Ni2NBr (P3m1) by GGA-PBE -> formation energy 0.3 eV per atom
BiSbSe2Te (R3m), under biaxial strain of +1.2% in the (0001) plane by PET-OMAD-S+D3(BJ) (machine-learned potential) (remark: without LO-TO splitting) -> highest zone-center phonon 180 cm⁻¹; vs observed: unstrained BiSbSe2Te (R3m): highest zone-centre phonon 186.6 cm⁻¹ (5 K, polarised Raman scattering)
hafnium molybdenum silicide HfMoSi (Pnma), under biaxial strain of +1.5% in the (001) plane by GGA-PBEsol -> lattice constant a 7.005 Å, lattice constant b 3.507 Å, lattice constant c 8.059 Å, density 10.15 g/cm³, mean distance to the nearest neighbour 2.584 Å, shortest distance from Si to its first shell of neighbours 2.506 Å
tantalum niobium phosphide TaNb4P5 (C2/m) by PET-OMat-S (machine-learned potential) (remark: without LO-TO splitting) -> highest zone-center phonon 403 cm⁻¹
Sn3GeS4Se4 (P-3m1) by vdW-DF (remark: doubtful: the gap is so narrow that the bands may be inverted) -> electron effective mass 0.14 electron masses
InGaSeTe (Amm2) by MACE-MPA-0 (machine-learned potential) -> highest zone-centre vibration of the computed cell 241.8 cm⁻¹, energy relative to the Fmmm order -0.784 meV/atom
scandium oxide Sc2O3 (R-3c) by GGA-PBE -> computed smallest direct gap 4.224 eV; vs observed: Sc2O3 (Ia-3): band gap 6.3 eV
gadolinium gallium oxide GdGaO3 (C2/m) by HSE -> computed band gap 4.3 eV
cubic perovskite BaNbO3 (Pm-3m), -3% biaxial strain in the (001) plane, other dimensions held by MACE-MPA-0 (machine-learned potential) -> energy relative to the unstrained cell 33.83 meV/atom, mean in-plane stress, positive in tension -13.96 GPa
ZnCd2Se2Te (P3m1) by GLLB-SC -> electron effective mass 0.09 electron masses
gold gallium aluminum fluoride Au6GaAlF12 (R-3m), 10 GPa by GGA-PBEsol (remark: doubtful: the gap is so narrow that the bands may be crossed or inverted) -> computed band gap 0.1 eV
zirconium carbide Zr3C2 (P63/mmc) by PET-MAD-S 1.6 (machine-learned potential) (remark: without LO-TO splitting) -> highest zone-center phonon 583 cm⁻¹